Computed values

According to DFT-LDA, NiCuAl3 (#156) has a density of states within about 0.4 eV of the Fermi level of 0.198 states/eV per atom. At the LAK level, a freestanding sheet of BiCl3 shows an ionization potential of 8.23 eV. According to r2SCAN meta-GGA, a freestanding sheet of VCr2SeSTe4 (remark: not the ground state; doubtful) has a work function of 4.99 eV. According to LDA (VWN), Ni (#139) ((001) biaxial strain, ε∥ = +1.5%) has a density of states within about 0.4 eV of the Fermi level of 1.657 states/eV per atom, a spin polarisation near the Fermi level of -63.03 % and a largest spin moment on one atom of 0.638 μB. When unstrained Ni (Fm-3m) is measured, the ordered moment is 0.62 μB (for Ni, neutron scattering). At the GGA-PBEsol level, AlGaO3 (#161) shows a volume of 9.1 Å³ per atom. According to GGA-PBEsol, a (111)-oriented film of MgZr3 (about 10 Å thick, with titanium in place of the outermost magnesium) has a density of states within about 0.2 eV of the Fermi level of 1.478 states/eV per atom, a spin polarisation near the Fermi level of 1.17 % and a largest spin moment on one atom of 0.070 μB. At the GGA-PBE level, a (100)-oriented film of InBi (about 12 Å thick, with antimony in place of the outermost bismuth) (remark: doubtful) shows a density of states within about 0.2 eV of the Fermi level of 0.447 states/eV per atom. According to GGA-PBE, oxygen-site nitrogen (N(O)) (site 1 of 3) in BaSrTa2O6 (#123) (4.17% N doping) has a lattice constant a of 4.091 Å, a lattice constant c of 8.214 Å, a mean distance from the doped site to its 2 nearest neighbours of 2.012 Å and a change in volume per atom of 0.014 %. At the GGA-PBE level, NbWCr2N2 (#99) shows a formation energy of -0.46 eV per atom. At the AM05 level, germanium-site arsenic (As(Ge)) (site 1 of 3) in Ge3Si (#187) (1/24 substitution) shows a theoretical gap between filled and empty levels of 0.000 eV. According to GGA-PBEsol, TaWGeSi3(010) (#38) (thickness t = 6.9 Å) has a work function of 4.37 eV. According to GGA-PBEsol, Al3Ga2P4Sb (#8) (remark: doubtful: it includes the strain energy of another functional's geometry) has an energy of mixing from Ga5P4Sb and Al5P4Sb in the Imm2 structure of 8.966 meV/atom. At the r²SCAN+rVV10 level, In3GaSe4 (#156) (remark: doubtful: it includes the strain energy of another functional's geometry) shows a formation energy of -0.64 eV per atom. According to GGA-PBE, LiNiP(100) (#129) (thickness t = 7.5 Å) has a surface energy of 0.91 J/m². According to GGA-PBE, a freestanding sheet of Hf2SnS3O3 has a hole mass (harmonic mean over directions) of 0.369 m_e. At the r2SCAN meta-GGA level, CdI2-type SnSe2 shows a theoretical band gap of 0.61 eV. When it is measured, the band gap is 1.0 eV. At the PBE0 level, tellurium-site phosphorus (P(Te)) (site 1 of 2) in epsilon-GaTe (1/16 substitution) (remark: doubtful) shows a theoretical widest gap near the Fermi level of 0.586 eV, a net spin moment of the cell of 0.500 μB and a largest spin moment on one atom of 0.083 μB. As measured, undoped GaTe (layered, C2/m) has a band gap of 1.66 eV (300 K). At the PBE+D3(BJ) level, a freestanding sheet of romarchite (SnO) (layer count 2) shows an electron affinity of 3.52 eV. Experimentally, SnO (P4/nmm) has an electron affinity of 3.8 eV (printed film about 4 nm thick, UPS). According to GGA-PBE, Ti2SiGe3 (#5) has a volume of 15.8 Å³ per atom. At the GGA-PBEsol level, PdNiGe2 (Pmn21) shows a formation energy of -0.40 eV per atom. According to GGA-PBEsol, 9R Li(11-20) (#166) (thickness t = 7.7 Å) has a work function of 2.89 eV. In the lab, Li (bcc, Im-3m) shows a work function of 2.9 eV (polycrystal, field emission). According to DFT-LDA, Hg2AsI(11-20) (#160) (thickness t = 4.4 Å) has an ionization potential of 5.81 eV. At the rSCAN level, rock-salt InAs (#225) shows a theoretical band gap of 0.00 eV. In the lab, InAs (zincblende, F-43m) shows a band gap of 0.36 eV (300 K, direct). According to PET-MAD-S 1.6 (machine-learned potential), WC-type TaC(11-20) (#187) (thickness t = 6.0 Å) has a surface energy of 2.78 J/m². As measured, TaC (phase not stated) has a mean surface energy of 1.29 J/m² (1373 K).